## LaCuCoSn2 (P4/nmm)
PBE results
largest local spin magnetic moment μ_spin: 0.000 μ_B

## VCl2 (C2/m), +2.25% biaxial strain in the (001) plane, other dimensions held
PBE+D3(BJ) results
largest local spin magnetic moment μ_spin: 2.409 μ_B
ΔE vs. the undeformed cell: 3.732 meV atom⁻¹
half-trace of the in-plane stress tensor (compression negative): 1.840 GPa

## cubic MoO2 (molybdenum dioxide) (No. 225)
rev-vdW-DF2 results
largest local spin magnetic moment μ_spin: 1.783 μ_B
total energy with respect to the Fd-3m structure: -127.2 meV atom⁻¹

## tetragonal Ta2VO6 (No. 113)
PBE results
largest local spin magnetic moment μ_spin: 2.248 μ_B
total energy with respect to the P42/mnm-ordered phase: 3.531 meV atom⁻¹

## BaCrO2 (P4/mmm)
PBE results
largest local spin magnetic moment μ_spin: 2.821 μ_B

## monoclinic Cs3Mn8O17 (No. 12)
r2SCAN results
largest local spin magnetic moment μ_spin: 3.200 μ_B

## cubic La2FeAlO6 (No. 225), at a pressure of 2.5 GPa
PBEsol results
largest local spin magnetic moment μ_spin: 0.873 μ_B

## rhombohedral Fe2InO4 (No. 166), ferromagnetic configuration
PBEsol results
largest local spin magnetic moment μ_spin: 3.812 μ_B

## hexagonal Eu7F12ClBr (No. 174)
PBE+U results
largest local spin magnetic moment μ_spin: 6.740 μ_B

## rhombohedral Zr3Co8Al (No. 160)
PBE results
largest local spin magnetic moment μ_spin: 0.860 μ_B

## rutile nickel fluoride (No. 136)
WC results
largest local spin magnetic moment μ_spin: 1.629 μ_B
expt.: ordered moment 2 μB (rutile, for Ni)

## cubic Mn (manganese) (No. 229), at a pressure of 6 GPa
PBEsol results
remark: doubtful
largest local spin magnetic moment μ_spin: 0.592 μ_B
expt.: Mn (γ) at ambient pressure: ordered moment 2.3 μB (for Mn, antiferromagnetic state)

## Co2MnNi3O8 (R-3m)
PBE+U results
largest local spin magnetic moment μ_spin: 3.180 μ_B

## monoclinic BaCaFe4O7 (No. 9)
r2SCAN results
largest local spin magnetic moment μ_spin: 3.880 μ_B

## Sr3MnTa2O9 (P-3m1)
r2SCAN results
largest local spin magnetic moment μ_spin: 4.480 μ_B

## M′-neodymium tantalate, +2% biaxial (010) strain at constant perpendicular cell length
PBEsol results
largest local spin magnetic moment μ_spin: 2.820 μ_B
half-trace of the in-plane stress tensor (compression negative): 7.545 GPa

## orthorhombic VO2 (vanadium dioxide) (No. 62)
SCAN results
largest local spin magnetic moment μ_spin: 1.094 μ_B

## ErLiH2F2 (R3m), at 8 GPa
PBEsol results
largest local spin magnetic moment μ_spin: 2.694 μ_B

## tetragonal DyBi2O4I (No. 123)
PBEsol results
largest local spin magnetic moment μ_spin: 4.892 μ_B

## Cr4Ga13Si4 (F-43m)
PBE results
largest local spin magnetic moment μ_spin: 0.460 μ_B

## tetragonal Eu3In2O5F2 (No. 139), lattice parameters set to Ba3In2O5F2 values
HSE03 results
largest local spin magnetic moment μ_spin: 6.930 μ_B

## orthorhombic AgCrVO4 (No. 63)
r2SCAN results
largest local spin magnetic moment μ_spin: 3.580 μ_B

## GdGaB4 (Cmmm)
PBE+U results
largest local spin magnetic moment μ_spin: 6.870 μ_B

## trigonal CaMn2Sb2 (No. 164), -2.4% (0001) biaxial strain
BLYP results
largest local spin magnetic moment μ_spin: 3.934 μ_B
ΔE vs. the undeformed cell: 8.035 meV atom⁻¹
half-trace of the in-plane stress tensor (compression negative): -1.912 GPa
expt.: unstrained CaMn2Sb2 (trigonal CaAl2Si2-type, P-3m1): ordered moment 2.8 μB (for Mn, neutron diffraction)